Calculated properties

PET-MAD-S 1.6 (machine-learned potential) gives Li4 O1 S3 Zr1 in Cmc2_1 a volume of 17.5 Å³ per atom.
PBE+U gives F9 Ni2 O3 V2 in C2 a volume of 13.8 Å³ per atom.
PET-MAD-S 1.6 (machine-learned potential) gives As1 In3 N1 P1 in P3m1 a lowest optical phonon at the zone centre (negative if imaginary) of 42.05 cm⁻¹.
DFT-PBEsol gives Nb3MoO8 in Cmmm (remark: doubtful) an energy of formation of -2.48 eV per atom.
PBE+rVV10L gives Cd3S2Se in P2/m a density of states within about 0.4 eV of the Fermi level of 0.094 states/eV per atom.
DFT-PBE predicts that Hf1 O6 Sr2 Zr1 in Pmm2 has a mean electron mass of 0.59 electron masses.
MACE-MPA-0+D3(BJ) (machine-learned potential) predicts that rutile SnO2 in P42/mnm (at 8 GPa) has a lowest optical phonon at the zone centre (negative if imaginary) of 49.65 cm⁻¹.
HSE06@PBE predicts that Mo1 S3 Se1 W1 in P3m1 (-3.6% axial strain along [0001] at fixed cross-section) has a calculated smallest direct gap of 1.948 eV.
DFT-PBE gives Ge4 Pb3 Sn1 in P-43m a volume of 32.6 Å³ per atom.
PBE+D3(BJ) predicts that Mo1 Se1 Te1 in P-3m1 (biaxially strained by +3% in the (0001) plane, cell otherwise fixed) has a mean distance to the nearest neighbour of 2.620 Å, a shortest distance from Te to its first shell of neighbours of 2.726 Å and a longest distance from Te to its first shell of neighbours of 2.726 Å.
HSE06@PBE gives H2 Pb1 in P4_12_12 a calculated band gap of 1.89 eV.
DFT-PBE predicts that hexagonal TaSi2 (+1.5% uniaxial deformation along [1-100]) has a density of states within about 0.2 eV of the Fermi level of 0.344 states/eV per atom.
DFT-PBE gives TiMo in Cmmm (-2.4% uniaxial strain along [010]) a lattice constant a of 3.201 Å, a lattice constant b of 4.554 Å, a lattice constant c of 4.349 Å, a density of 7.532 g/cm³, a mean distance to the nearest neighbour of 2.700 Å and a shortest distance from Mo to its first shell of neighbours of 2.700 Å.
DFT-PBEsol predicts that Al2 As2 Ga1 P1 in P3m1 (+1% axial strain along [0001] at fixed cross-section) (remark: doubtful) has a mean electronic relative permittivity of 10.38 and a long-wavelength refractive index (mean over directions) of 3.222.
DFT-PBEsol gives hexagonal-diamond Ge (remark: doubtful) an elastic constant C44 of 38.66 GPa, a Poisson's ratio (Hill average) of 0.208, a Vickers hardness (empirical estimate) of 7.287 GPa, a longitudinal speed of sound in a polycrystal of 4.975 km/s, a transverse speed of sound in a polycrystal of 3.019 km/s and an elastic Debye temperature of 350.4 K. In the lab, Ge (Fd-3m) shows a Poisson's ratio of 0.207 (isotropic average of measured elastic constants), a microindentation hardness of 800 kgf/mm², or 7.85 GPa (single crystal), a longitudinal speed of sound of 5.41 km/s and a transverse speed of sound of 3.1 km/s (293 K). In the lab, Ge (diamond structure, Fd-3m) shows a Debye temperature of 370 K (approximate value).
DFT-PBEsol gives Ni1 Pd1 Rh4 S8 in F-43m (biaxial ε∥ = -1.2%, (001) plane) a density of states within about 0.4 eV of the Fermi level of 0.601 states/eV per atom.